Simulation summary

pyrite-type NiS2 was studied in DFT-PBEsol, where its spin moment per Ni atom equals 0.00 μB. Measurements on it find an ordered moment of 1.2 μB (for Ni, at 1.5 K, by neutron diffraction, on a powder).

Within RPBE, rhombohedral ClO3Rb in R3m (remark: it relaxed far from the starting structure; the highest of several in any direction) is found to have a Γ-point LO phonon wavenumber of 957 cm⁻¹.

B2 YRh in Pm-3m was studied in SCAN, where its net magnetic moment μ equals 0.0 μ_B/atom.

Within B3LYP, Pd2MnSn in Fm-3m is found to have a net magnetic moment μ of 1.2 μ_B/atom. Experimentally, it has a saturation moment per atom of 1.058 μB (saturation magnetisation).

Within AM05, nichromite (Cr2NiO4) is found to have a bulk modulus K of 193 GPa. In the lab, Cr2NiO4 (I41/amd) shows a bulk modulus of 183 GPa (powder, 300 K, synchrotron XRD in helium-loaded diamond-anvil cell).

Within r²SCAN with independent particles and HSE06's gap, where absorption reaches 1 per μm, orthorhombic O6SrTa2 in Pnma (at the r²SCAN equilibrium geometry) is found to have a calculated optical bandgap (E_g^opt) of 5.13 eV. Measurements on it find a band gap of 4.4 eV (orthorhombic).

Within PBE+U, ilmenite NiO3Ti in R-3 is found to have a formation energy of -2.5 eV per atom. When it is measured, the formation enthalpy is -1202 kJ/mol, or -2.492 eV/atom (298 K, Kubaschewski's thermochemical tables).

tephroite (Mn2O4Si) was studied in r²SCAN+rVV10, where its lattice parameter a equals 10.467 Å, its b equals 6.233 Å and its c-axis lattice parameter equals 4.882 Å. Measurements on it find a = 10.6, b = 6.258, c = 4.903 Å (diffraction, on the paper's own axes).